First-principles data

With mBJ, we obtain for tin substituting for antimony (Sn_Sb) in ordered AlSb0.25P0.75 [No. 215] (substitution level 1/4) a theoretical max. energy gap near EF of 0.867 eV and a theoretical energy gap between occupied and unoccupied states of 0.000 eV.
Calculations on a (001) slab of TiN (titanium(III) nitride) (film thickness 8.5 Å) with DFT (PBEsol) yield a work function φ of 3.01 eV. In the lab, TiN (Fm-3m) shows a work function of 4.7 eV.
With DFT (PBEsol), we obtain for zinc substituting for magnesium (Zn_Mg) in ordered Mg0.5Cd0.5Te [No. 160] (biaxially strained by -2% in the (0001) plane ({111} in cubic notation), substituted fraction 1/7) a length of lattice vector a of 4.487 Å, a unit-cell edge length c of 22.55 Å, an average bond length at the dopant site (4 nearest neighbors) of 2.637 Å and a per-atom volume change ΔV/V0 of -0.790 %.
Calculations on a neutral germanium antisite on the tin site (Ge_Sn) (next to 3 Ge and 1 Sn) in ordered Sn0.25Ge0.75 [No. 1] (24-atom host supercell, Sn-rich regime) with DFT (PBEsol) yield an E_f of -0.21 eV.
Calculations on KAg3Se2 [No. 12] with PBE+D3 (remark: doubtful: it includes the strain energy of another functional's geometry) yield a formation energy from the elements of -0.41 eV/atom.
With HSE06@PBE, we obtain for a sheet of delta-GaSe [P63mc] (3 layers) a theoretical lowest direct bandgap of 2.120 eV. When GaSe (P63mc) is measured, the band gap is 2.3 eV (film, 3 layers, 77 K, scanning tunnelling spectroscopy).
With WC, we obtain for TiFe [No. 166] a theoretical band gap of 0.00 eV. In the lab, TiFe (CsCl type, Pm-3m) shows a band gap of 0 eV (a metal, no gap).
Calculations on a film, in (001) orientation, of CoAl2 (thickness ~8 Å, Ru replacing the outermost Al atoms) with r2SCAN meta-GGA yield a net magnetic moment μ of 1.22 μB per atom.
With PBE0@PBE, we obtain for the (0001) surface of hexagonal Li3Sb [P63/mmc] (8.3 Å film) a theoretical band gap of 2.28 eV. As measured, Li3Sb (hexagonal, P63/mmc) has a band gap of 1.0 eV (n-type).
With DFT (PBEsol), we obtain for Ti4NbAl2C3 [No. 160] a length of lattice vector a of 3.061 Å and a unit-cell edge length c of 48.27 Å.
With r2SCAN+D3(BJ), we obtain for a nanosheet of ordered Sn0.5Si0.5SSe [No. 6] (2 monolayers) (remark: doubtful) an ionisation energy of 5.77 eV.
With PBE0@PBE, we obtain for MgSiO3 [Imm2] a theoretical max. energy gap near EF of 7.029 eV and a theoretical energy gap between occupied and unoccupied states of 7.029 eV. In the lab, MgSiO3 (enstatite, Pbca) shows a band gap of 8.8 eV (300 K, normal-incidence specular reflectance).
Calculations on the (11-20) surface of CuInSSe [P3m1] (8.0 Å film) with PET-MAD-S 1.6 (machine-learned potential) yield a surface formation energy of 0.31 J/m².
Calculations on NiO [R-3m] with DFT (PBEsol) yield a highest spin magnetic moment among all atomic sites of 1.290 μ_B. In experiments on it, the ordered moment is 2 μB (rhombohedral, for Ni, neutron diffraction).
With DFT (PBE), we obtain for nitrogen substituting for oxygen (N_O) (6-fold site) in ordered SrHf0.5Ti0.5O3 [No. 87] (16.7% N substitution) a total spin magnetic moment of the cell of 1 μ_B and a highest spin magnetic moment among all atomic sites of 0.483 μ_B.
With PBE+D3, we obtain for ZnAl2(10-10) [No. 164] (film thickness 7.3 Å) (remark: doubtful: it includes the strain energy of another functional's geometry) a surface formation energy of 1.19 J/m².
With DFT (PBE), we obtain for In3Ga3AlBN8 [No. 8] a theoretical band gap of 0.68 eV.
With HSE06 hybrid DFT, we obtain for PbSnSTe(100) [No. 59] (film thickness 8.7 Å) an ionisation energy of 4.48 eV.
With DFT (PBEsol), we obtain for a neutral vacancy on the magnesium sublattice (V_Mg) in ringwoodite (dimagnesium silicate) (56-atom supercell) a theoretical max. energy gap near EF of 4.705 eV and a theoretical energy gap between occupied and unoccupied states of 0.000 eV. Experiment gives undoped Mg2SiO4 (forsterite, Pnma) a band gap of 8.4 eV (single crystal).
With rev-vdW-DF2, we obtain for a neutral Te vacancy (site 4 of 7) in GeBiSb3Te7 [P3m1] (36-atom cell, from the pure elements) (remark: doubtful) an E_f of 1.93 eV.
Calculations on a neutral H interstitial in TaNbO5 [Pm] (28-atom cell) with DFT (PBEsol) yield a theoretical max. energy gap near EF of 1.385 eV and a theoretical energy gap between occupied and unoccupied states of 1.385 eV.
Calculations on a neutral gallium antisite on the arsenic site (Ga_As) in ordered Ga0.5Al0.5P0.5As0.5 [No. 25] (32-atom supercell, referenced to the pure elements) with DFT-LDA (remark: doubtful: it includes the strain energy of another functional's geometry) yield an E_f of 2.67 eV.
With rVV10, we obtain for a nanosheet of ordered GaSe0.75S0.25 [No. 8] (1 ML) (remark: doubtful) an ionisation energy of 5.96 eV.
With WC, we obtain for ordered Hf0.5Zr0.5O2 [No. 115] a theoretical max. energy gap near EF of 4.251 eV and a theoretical energy gap between occupied and unoccupied states of 4.251 eV.